Computed values

Al3 As2 Sb1(100) slab (space group #44), 8.3 Å thick layer by hybrid DFT (HSE06) → calculated lowest direct band-gap energy E_dir 1.951 eV
Ge (space group #164), substitutional Ga impurity (Ga_Ge), site fraction 1/36 by DFT (LDA) (remark: doubtful: it includes the strain energy of another functional's geometry) → ΔE_sub -0.05 eV
MnP-type NiSi(100) slab (space group #62), 7.8 Å thick layer by DFT-PBEsol (remark: doubtful: it includes the strain energy of another functional's geometry) → E_surf 2.43 J m⁻²
As1 Bi1 Ga1 In1(11-20) slab (space group #160), 13.2 Å thick layer by DFT-PBEsol → ionization potential 4.39 eV
Gd1 Ge2 Y1 (space group #38) by DFT-PBEsol → unit cell dimension a 3.920 Å, b lattice parameter 4.274 Å, lattice parameter c 10.66 Å, ρ_calc 7.277 g/cm^3, mean nearest-neighbor separation 2.803 Å, minimum nearest-neighbour distance 2.650 Å
Mo1 S4 Zr1 (space group #187), neutral Mo antisite on the S site (Mo_S) (next to 3 Mo), simulation box of 24 atoms by optB88-vdW (remark: doubtful: the average over energy may be far from the value at the Fermi level itself, and can even change the other way) → near-Fermi-level density of states (DOS, window half-width ≈ 0.4 eV) 0.496 states/eV per atom
Al1 Ga2 P3(010) slab (space group #44), 11.7 Å thick layer by PBE+D3(BJ) → E_vac − E_CBM 4.32 eV
As1 Ga1(110) slab, 4.1 Å thick layer by DFT (LDA) → E_vac − E_CBM 4.06 eV; vs measured: electron affinity = 4.07 eV (single crystal, (110) face, photoelectric threshold minus gap)
Al2 Cu3 (space group #12) by DFT-PBEsol → near-Fermi-level density of states (DOS, window half-width ≈ 0.2 eV) 0.200 states/eV per atom
Hf1 N3 Zr2 (space group #71) by PET-OMAD-S (machine-learned potential) → formation enthalpy -1.97 eV per atom
Cd1 Hg1 Se1 Te1(11-20) slab (space group #160), 4.6 Å thick layer by hybrid DFT (HSE06) → ionization potential 5.89 eV
Ga1 In2 Lu1 O6 (space group #146) by MACE-MPA-0+D3(BJ) (machine-learned potential) → V/N 12.2 A^3/atom
Al1 Ga1 In1 P3 (space group #156) by DFT-PBEsol → bulk elastic modulus 78 GPa
Pt2Mo-type VNi₂ (space group #71), neutral vanadium antisite on the Ni site, 27-atom cell, Ni-rich growth conditions by DFT (r2SCAN) → formation energy E_f 1.65 eV
AlBNAs (space group Cm), (010) surface, 3.9 Å film by DFT-PBEsol → near-Fermi-level density of states (DOS, window half-width ≈ 0.2 eV) 0.461 states/eV per atom
ZnCdS2 (space group P-4m2) by Stillinger-Weber (force field) → energy of mixing ΔE_mix (reference states: ZnS and CdS, both in space group F-43m) 18.29 meV per atom
ordered Ge₀.₁₂₅Si₀.₈₇₅ (space group #38), Bi substituting for Ge (Bi_Ge), site fraction 1/4 by DFT (r2SCAN) (remark: doubtful) → ΔE_sub 1.70 eV
4H-SnS₂ (space group #186), isolated sheet, 1L by PBE+D3(BJ) → ionization potential 6.75 eV; vs measured: SnS2 (P-3m1): ionisation energy = 6.44 eV (single crystal, 300 K, slight surface contamination, possible band bending, XPS)
Cs3RbLi2In2Cl12 (space group R3m) by PBEsol+D3(BJ) (remark: doubtful: it includes the strain energy of another functional's geometry) → formation enthalpy -1.84 eV per atom
Al3 Cu1 (space group #123), Cd substituting for Al (Cd_Al) (next to 12 Al), site fraction 1/24 by DFT (r2SCAN) → near-Fermi-level density of states (DOS, window half-width ≈ 0.4 eV) 0.328 states/eV per atom
hexagonal VSi₂(0001) slab, 8.4 Å thick layer by DFT-PBEsol → work function Φ 4.20 eV; vs measured: VSi2 (P6422): work function = 4.63 eV (photoemission in ultrahigh vacuum)
Mn3Sn (space group P63/mmc), (0001) surface, 6.5 Å film by SevenNet-l3i5 (machine-learned potential) → E_surf 1.15 J m⁻²
S1 Se1 Sn1, isolated sheet by hybrid DFT (HSE06) → calculated bandgap energy 1.70 eV
Ge1 Mg2 N4 Si1 (space group #82), neutral Si vacancy (V_Si), simulation box of 40 atoms by HSE06@PBE → calculated widest DOS gap near the Fermi level E_F 1.764 eV, calculated HOMO-LUMO gap 1.646 eV, total spin magnetic moment of the cell 4 Bohr magnetons, maximum site-projected spin moment 0.284 Bohr magnetons